DFT results

F8Na3Zr (Cmcm, No. 63); DFT-PBE; unit-cell edge length a: 7.552 Å; b-axis lattice constant: 14.48 Å; length of lattice vector c: 7.122 Å
LaRu2Si2 (I4/mmm); DFT-r2SCAN; unit-cell edge length a: 4.230 Å; length of lattice vector c: 9.978 Å [experiment: a = 4.22, c = 9.951 Å (diffraction)]
Mn2AlB2 MAB phase (Cmmm); DFT-r2SCAN; unit-cell edge length a: 2.872 Å; b-axis lattice constant: 11.01 Å; length of lattice vector c: 2.812 Å; mass per unit volume: 5.917 g cm⁻³; average nearest-neighbour interatomic distance: 1.994 Å; average nearest-neighbor distance around Mn (CN = 6): 2.130 Å [experiment: a = 2.922, b = 11.072, c = 2.897 Å (powder XRD, on the paper's own axes)]
GeSiO4 (P21212), Bi substituting for Ge, 1 in 4; DFT-PBE; unit-cell edge length a: 4.344 Å; b-axis lattice constant: 4.809 Å; length of lattice vector c: 5.380 Å; ⟨d_NN⟩ (dopant site, 6-fold coordination): 2.163 Å; relative variation of the volume per atom: 7.762 %
FeSTe (Pmn21, No. 31), Bi_Te center, x_Bi = 25%; DFT-PBE; unit-cell edge length a: 3.610 Å; b-axis lattice constant: 4.968 Å; length of lattice vector c: 5.893 Å; ⟨d_NN⟩ (dopant site, 4-fold coordination): 2.622 Å; relative variation of the volume per atom: 1.368 %
GaIn4Sb5 (Cm, No. 8), Cd_In center (site 3 of 4), 1/12 substitution; DFT-PBEsol; unit-cell edge length a: 7.863 Å; b-axis lattice constant: 4.542 Å; length of lattice vector c: 18.82 Å; ⟨d_NN⟩ (dopant site, 4-fold coordination): 2.771 Å; relative variation of the volume per atom: -0.445 %
Co5Pd2 (R-3m); DFT-PBE; unit-cell edge length a: 2.614 Å; length of lattice vector c: 43.95 Å
C5GeSi5Sn (P3m1, No. 156); DFT-PBEsol; unit-cell edge length a: 3.239 Å; length of lattice vector c: 16.59 Å
alpha-Bi2O5Se, Ge_Bi center (3-fold site), 1/8 substitution; rev-vdW-DF2; unit-cell edge length a: 11.39 Å; b-axis lattice constant: 16.26 Å; length of lattice vector c: 5.500 Å; ⟨d_NN⟩ (dopant site, 3-fold coordination): 1.838 Å; relative variation of the volume per atom: -0.938 %
BiFe2O6Sc (R3, No. 146); DFT-PBE; unit-cell edge length a: 5.416 Å; length of lattice vector c: 14.08 Å
CaNb2O8Zr (C2, No. 5); DFT-PBE; unit-cell edge length a: 6.997 Å; b-axis lattice constant: 10.94 Å; length of lattice vector c: 5.058 Å
thallium monoiodide (Cmcm, No. 63); rev-vdW-DF2; unit-cell edge length a: 4.595 Å; b-axis lattice constant: 12.94 Å; length of lattice vector c: 5.244 Å; mass per unit volume: 7.061 g cm⁻³; average nearest-neighbour interatomic distance: 3.341 Å; mean layer spacing: 6.468 Å [experiment: a = 4.582, b = 12.92, c = 5.251 Å (diffraction, on the paper's own axes), density = 7.1 g/cm³ (yellow rhombic)]
S4SnZr (Imma, No. 74); DFT (LDA); unit-cell edge length a: 7.192 Å; b-axis lattice constant: 7.201 Å; length of lattice vector c: 10.29 Å
PbSeSn2Te2 (P3m1, No. 156); DFT-PBEsol; unit-cell edge length a: 4.389 Å; length of lattice vector c: 10.80 Å
Pt3Se10Ti2 (P-3m1, No. 164); PBE+D3(BJ); unit-cell edge length a: 3.676 Å; length of lattice vector c: 26.36 Å
Ge9Sn (R3m, No. 160); DFT-PBEsol; unit-cell edge length a: 4.080 Å; length of lattice vector c: 49.98 Å
CdS2Zn (P3m1, No. 156); DFT-PBEsol; unit-cell edge length a: 3.937 Å; length of lattice vector c: 19.59 Å
Nb6SnPb (Pm-3), Zn substituting for Sn, 1 in 4; DFT-PBEsol; unit-cell edge length a: 5.262 Å; ⟨d_NN⟩ (dopant site, 12-fold coordination): 2.866 Å; relative variation of the volume per atom: -0.982 %
Al2N5Sc2Y (R3m, No. 160); DFT-PBEsol; unit-cell edge length a: 3.114 Å; length of lattice vector c: 38.05 Å
CuMgO2 (I41/amd, No. 141); DFT (LDA); unit-cell edge length a: 3.999 Å; length of lattice vector c: 9.061 Å; mass per unit volume: 5.493 g cm⁻³; average nearest-neighbour interatomic distance: 2.003 Å; minimum distance between any two atoms: 2.003 Å
MnP-type nickel monosilicide (Pnma, No. 62); DFT-PBE; unit-cell edge length a: 5.186 Å; b-axis lattice constant: 3.357 Å; length of lattice vector c: 5.618 Å [experiment: a = 5.175, b = 3.332, c = 5.609 Å (diffraction, on the paper's own axes)]
wurtzite InN (P63mc); DFT-PBEsol; unit-cell edge length a: 3.539 Å; length of lattice vector c: 5.716 Å; mass per unit volume: 6.901 g cm⁻³; average nearest-neighbour interatomic distance: 2.157 Å; minimum distance between any two atoms: 2.157 Å [experiment: a = 3.53, c = 5.69 Å, density = 6.89 g/cm³ (298 K, Archimedean displacement)]
HfZr5N6 (C2/m), F substituting for N (next to 2 Hf and 4 Zr), 8.33% F; DFT-PBEsol; unit-cell edge length a: 16.71 Å; b-axis lattice constant: 3.232 Å; length of lattice vector c: 5.597 Å; ⟨d_NN⟩ (dopant site, 6-fold coordination): 2.420 Å; relative variation of the volume per atom: 1.280 %
Pb3SeTe2 (P-3m1, No. 164); DFT-PBEsol; unit-cell edge length a: 4.476 Å; length of lattice vector c: 10.95 Å; mass per unit volume: 8.353 g cm⁻³; average nearest-neighbour interatomic distance: 3.141 Å; minimum distance between any two atoms: 3.074 Å
GeSSe (P3m1, No. 156), P_S center, 1/9 substitution; PBE+D3(BJ); unit-cell edge length a: 3.543 Å; length of lattice vector c: 5.544 Å; ⟨d_NN⟩ (dopant site, 3-fold coordination): 2.460 Å; relative variation of the volume per atom: -3.307 %
AlAs3In3P (R3m, No. 160), Mg_In center (next to 3 As and 1 P), x_Mg = 16.7%; DFT (LDA); unit-cell edge length a: 4.123 Å; length of lattice vector c: 41.32 Å; ⟨d_NN⟩ (dopant site, 4-fold coordination): 2.584 Å; relative variation of the volume per atom: -0.599 %
PbSn3O4 (P4mm), Ga substituting for Sn (site 3 of 3), 8.33% Ga; PBE+D3(BJ); unit-cell edge length a: 3.844 Å; length of lattice vector c: 9.594 Å; ⟨d_NN⟩ (dopant site, 4-fold coordination): 2.191 Å; relative variation of the volume per atom: -2.609 %
SiC (P63/mmc); DFT-PBE; unit-cell edge length a: 2.876 Å; length of lattice vector c: 4.764 Å; mass per unit volume: 3.901 g cm⁻³; average nearest-neighbour interatomic distance: 2.044 Å; minimum distance between any two atoms: 2.044 Å [experiment: SiC (phase not stated): density = 3.16 g/cm³]
AsIn2P (P1, No. 1), Pb_In center (site 2 of 6), 1/12 substitution; DFT-PBE; unit-cell edge length a: 4.313 Å; b-axis lattice constant: 7.470 Å; length of lattice vector c: 11.40 Å; ⟨d_NN⟩ (dopant site, 4-fold coordination): 2.753 Å; relative variation of the volume per atom: 1.893 %
Cu3NF3 (Pm-3m); DFT-PBEsol; unit-cell edge length a: 4.148 Å
HgTe2Zn (R3m, No. 160), Al_Zn center, 1/7 substitution; DFT-r2SCAN; unit-cell edge length a: 4.498 Å; length of lattice vector c: 22.20 Å; ⟨d_NN⟩ (dopant site, 4-fold coordination): 2.687 Å; relative variation of the volume per atom: 1.636 %
indium monoantimonide (I-4m2, No. 119), Sn_In center, biaxial ε_∥ = +1% on (001), 25% Sn; DFT-PBEsol; unit-cell edge length a: 4.658 Å; ⟨d_NN⟩ (dopant site, 4-fold coordination): 2.895 Å; relative variation of the volume per atom: 2.479 %